Calculated properties

Within GGA-PBEsol, TiNi6Ga [P4/mmm] is found to have a density of states within about 0.2 eV of the Fermi level of 0.791 states/eV per atom.

Zr₂HfBa₃P₆ [C2/m, No. 12] was studied in BEEF-vdW, where its volume equals 24.9 Å³/atom.

CoPS [P21/c] was studied in HSE, where its calculated band gap equals 1.31 eV. As measured, CoPS (pyrite-type derivative, tetragonal) has a band gap of 0.4 eV (298 K).

Within SevenNet-0 (machine-learned potential), Tl4MnSnF12 [R-3m] (at 2 GPa) is found to have a volume of 17.2 Å³/atom.

Within r²SCAN, Al₂In₃Sc₂N₇ [I4mm, No. 107] is found to have a volume of 11.3 Å³/atom.

ZrMo2Se8 [C2/m] was studied in PBEsol+DMFT, where its calculated band gap equals 0.00 eV.

Within PET-OMAD-S (machine-learned potential), TiHf₃P₄ [P3m1, No. 156] is found to have a shear modulus (Hill average) of 80.75 GPa, a Young's modulus (Hill average) of 204.6 GPa, an elastic constant C11 of 209.1 GPa, an elastic constant C12 of 96.65 GPa, an elastic constant C13 of 117.2 GPa and an elastic constant C33 of 243.7 GPa.

Within SCAN, ReMoS₄ [P2₁/m, No. 11] (remark: doubtful: it includes the strain energy of another functional's geometry) is found to have a formation energy of -0.64 eV/atom.

UBi2O6 [P-3m1] (+2% biaxial strain in the (0001) plane) was studied in HISS, where its calculated band gap equals 3.33 eV.

C10H24Cu2N4O8 [P-1] (at 1 GPa) was studied in rev-vdW-DF2+U (remark: not the ground state; doubtful), where its hole mass (harmonic mean over directions) equals 2.668 m_e.

ε-SnAg₃ was studied in r2SCAN-L, where its density of states within about 0.2 eV of the Fermi level equals 0.276 states/eV per atom.

SnO (tin monoxide) [I4/m, No. 87] (under biaxial strain of +1.2% in the (100) plane) was studied in rev-vdW-DF2, where its hole mass (harmonic mean over directions) equals 1.068 m_e, its energy relative to the unstrained cell equals 0.727 meV/atom and its mean in-plane stress, positive in tension equals 0.544 GPa.

Ti₂YN₃ [I4/mmm, No. 139] (under biaxial strain of -1% in the (001) plane) was studied in SCAN, where its calculated band gap equals 0.00 eV.

ZnAu [P2₁/m, No. 11] was studied in r²SCAN, where its volume equals 15.7 Å³/atom. In experiments on ZnAu (Pm-3m), the volume is 15.48 Å³/atom (diffraction).

SnAlTi₄ [P-6m2, No. 187] was studied in GGA-PBEsol, where its formation energy equals -0.35 eV/atom.

Within SOGGA11, Cd4Hg3S6Se [R3m] (remark: doubtful: it includes the strain energy of another functional's geometry) is found to have a formation energy of -0.38 eV/atom.

In₃B₂As₂Sb₃ [Cm, No. 8] was studied in r²SCAN, where its density of states within about 0.2 eV of the Fermi level equals 0.082 states/eV per atom.

C₈H₂₀Cl₄Se₂Sn [P2₁/c, No. 14] was studied in r2SCAN+D3(BJ), where its volume equals 11.7 Å³/atom. In experiments on it, the volume is 11.92 Å³/atom (120 K, diffraction).

Pb₂CPNIBr [Pm, No. 6] was studied in GGA-PBEsol (remark: doubtful), where its electron effective mass equals 0.64 m_e.

Si₂GeSn [Pmm2, No. 25] (under biaxial strain of +3% in the (001) plane) was studied in GFN1-xTB (tight binding), where its lowest optical phonon at the zone centre (negative if imaginary) equals 64.33 cm⁻¹.

Within r²SCAN, PtAgTlF₆ [P312, No. 149] is found to have a volume of 18.4 Å³/atom.

NaAuTe2 [C2/m] was studied in MACE-MPA-0 (machine-learned potential) (remark: doubtful: it relaxed to a cell whose proportions differ from the given one's by over 8%), where its bulk modulus equals 21 GPa.

CdSr₂H₆ [I4/mmm, No. 139] was studied in LDA, where its volume equals 11.9 Å³/atom.

cubic antiperovskite Sr3SiO [Pm-3m] was studied in GGA-PBEsol, where its longitudinal speed of sound in a polycrystal equals 5.113 km/s, its transverse speed of sound in a polycrystal equals 3.164 km/s and its elastic Debye temperature equals 356.4 K.